Crystal  Symmetry  System  experiment  Functional  Remark  Result
Al6TaTi  Cmmm, #65  +3% biaxial strain parallel to (001)  -  GGA-PBE  -  density of electronic states g(E) within roughly 0.2 eV on either side of the Fermi level 0.292 states/eV per atom
β-quartz GeO2  -  -  -  MACE-MPA-0 (machine-learned potential)  -  min. optical phonon freq. at Γ (imag. as negative) -87.45 cm-1
Nb2ZrHf2N5  Immm, #71  -  -  GGA-PBEsol  -  V/N 11.1 Å^3/atom
ordered Mg0.5Zn0.5O  Cm, #8  -0.75% biaxial strain parallel to (001)  -  PET-OMAD-S+D3(BJ) (machine-learned potential)  -  V/N 11.5 Å^3/atom
MgO  Fm-3m, #225  biaxially strained by +2.4% in the (001) plane, cell otherwise fixed  unstrained MgO (rock-salt, Fm-3m): band gap 8.0 eV (approximate value)  GW (G0W0@PBEsol)  -  computed smallest valence-to-conduction band gap at the same k-point 6.347 eV
wurtzite CdTe  P63mc, #186  -  CdTe (F-43m): volume 34.01 Å³/atom (diffraction)  WC  -  V/N 33.9 Å^3/atom
ordered In0.75Al0.125Ga0.125S  Amm2, #38  +2.4% biaxial strain parallel to (010)  -  r²SCAN  -  V/N 26.4 Å^3/atom
In4YN5  C2/m, #12  constrained to the YSc4N5 lattice  -  GGA-PBEsol  without LO-TO splitting  maximum zone-center phonon frequency (no LO-TO splitting) 627 cm-1